Calculated properties

half-Heusler LiGaSi by r2SCAN -> volume per atom 17 Å³ per atom; vs experimental value: volume = 18.83 Å³/atom (diffraction)
SrPt$_{2}$Cd$_{4}$ [#136] by r2SCAN+rVV10 -> volume per atom 22 Å³ per atom; vs experimental value: volume = 21.71 Å³/atom (293 K, diffraction)
CaYAl$_{4}$ [#216] by r2SCAN -> volume per atom 21 Å³ per atom
YReO4 [Cmcm] by r2SCAN -> volume per atom 13 Å³ per atom